DFT-PBE predicts that GdVO4 (I41/amd) (-1% biaxial strain in the (110) plane) has a lattice parameter a of 7.293 Å, a lattice constant c of 6.314 Å, a theoretical density of 5.386 g/cm^3, an average nearest-neighbour interatomic distance of 1.829 Å, a minimum distance from V to its nearest neighbors of 1.721 Å and a longest center-to-vertex distance in the V coordination polyhedron of 1.721 Å. Experimentally, unstrained GdVO4 (I41/amd) has a = 7.223, c = 6.374 Å (293 K, diffraction). Experimentally, unstrained GdVO4 (zircon, I41/amd) has a density of 5.48 g/cm³ (single crystal).

DFT-PBEsol predicts that tetragonal PbTiO3 (+2% biaxial strain in the (110) plane) (remark: doubtful) has an average electron effective mass of 0.81 m₀.

DFT-PBE gives Sn5Zn3S7Se (P3m1) (on the lattice of Cd5Zn3S7Se) an average nearest-neighbour interatomic distance of 2.489 Å and a ⟨d⟩ from the Sn site to its 4 NNs of 2.655 Å.

DFT-PBE predicts that Pb2TiNbO6 (P4/mmm) has a magnetization M of 0.00 μB per atom.

DFT-PBEsol predicts that SiGe (P3m1) has a lattice parameter a of 3.932 Å, a lattice constant c of 9.617 Å, a theoretical density of 3.897 g/cm^3, an average nearest-neighbour interatomic distance of 2.390 Å, a minimum distance from Si to its nearest neighbors of 2.354 Å and a longest center-to-vertex distance in the Si coordination polyhedron of 2.407 Å.

DFT-r2SCAN gives magnesite (MgCO3) (R-3c) a volume of 9.2 A^3/atom. Experimentally, MgCO3 (R-3c) has a volume of 9.30 Å³/atom (diffraction).

PET-OMat-S (machine-learned potential) predicts that La4TiCAs4 (P-6m2) has a lowest ω_opt(Γ) (< 0 if imaginary) of -199.3 1/cm.

rVV10 predicts that ZnCuS2 (P4/nmm) (at 2 GPa) has a volume of 19.0 A^3/atom.